DFT results

Formula & Symmetry & System & experiment & Method & Remark & Result \\
\hline
WS2 & - & sheet & - & MS2 & - & mean 2D Young's modulus 150.6 N/m \\
Al₂NP & R3m & biaxially strained by +0.75% in the (0001) plane & - & GGA-PBE & - & (0001) out-of-plane strain -0.308 % \\
SnTi₂O₆ & C2 & - & - & GGA-PBE & - & computed band-gap energy 3.50 eV \\
cubic SrTiO₃ & Pm3̄m & [111] axis strained by +2.4%, remaining dimensions unchanged & unstrained SrTiO3 (cubic perovskite, Pm-3m): smallest direct gap = 3.77 eV (single crystal, 300 K, spectroscopic ellipsometry) & GW (G₀W₀@LDA) & - & computed minimum direct band gap 3.688 eV \\
Fe₃PtPd & P4mm & - & - & GGA-PBE & - & atomic volume 13.6 A^3/atom \\
Li₂HgSiTe₄ & I4̄2m & - & - & GGA-PBEsol & - & second-order elastic constant C33 35.18 GPa; second-order elastic constant C44 7.68 GPa; Hill-averaged Poisson ratio 0.353; aggregate compressional wave velocity VP 2.839 km/s; polycrystalline transverse sound velocity 1.354 km/s; Debye temperature (elastic) 146.3 K \\
Ti₂ZrMoSi₄ & Pm & +3.6% axial strain in the [100] direction & - & GGA-PBE & - & longest Si bond length in the first coordination shell 2.875 Å; average transverse strain -0.881 % \\
HfTi₄Nb₂N₇ & R3m & with the lattice vectors of HfTi₄V₂N₇ & - & r²SCAN & - & electronic density of states near the Fermi level (within about 0.4 eV) 0.364 states/eV per atom \\
cubic perovskite BaSnO₃ & - & -1% axial strain in the [001] direction & - & GGA-PBE & doubtful & hole effective mass (harmonic mean over directions) 1.012 mₑ \\
NiAs-type MoN & - & biaxially strained by -0.5% in the (0001) plane & - & r²SCAN & - & electronic density of states near the Fermi level (within about 0.2 eV) 0.438 states/eV per atom; average vF 7.375 10⁵ m/s \\
PbSnSTe & Pmm2 & biaxially strained by +0.5% in the (001) plane & - & LDA & - & unit-cell edge length a 4.282 Å; length of lattice vector b 6.099 Å; lattice parameter c 4.490 Å; density 6.876 g/cm3; avg. NN distance rNN 2.894 Å; shortest bond length from S to its first coordination sphere 2.724 Å \\
EuMnCoAs2 & I-4m2 & +1.2% uniaxial strain along [110] & - & GGA-PBEsol & - & highest spin moment of any atom 6.666 μB; strain energy per atom 1.261 meV/atom; uniaxial stress σ (positive in tension) 2.113 GPa \\
NbW₃S₈ & Pmm2 & - & - & PBE+D3(BJ) & - & atomic volume 17.7 A^3/atom \\
ScLaBiAlO₆ & R3 & - & - & SevenNet-l3i5 (machine-learned potential) & - & enthalpy of formation -2.62 eV atom⁻¹ \\
fluorite-type Al₂Au & - & - & - & LDA & - & lowest zone-center optical phonon frequency (negative if imaginary) 234.4 cm^-1 \\
BiSbO₄ & Pnna & at a pressure of 5 GPa & - & LDA & - & ΔH relative to P4̄m2 -254.4 meV/atom \\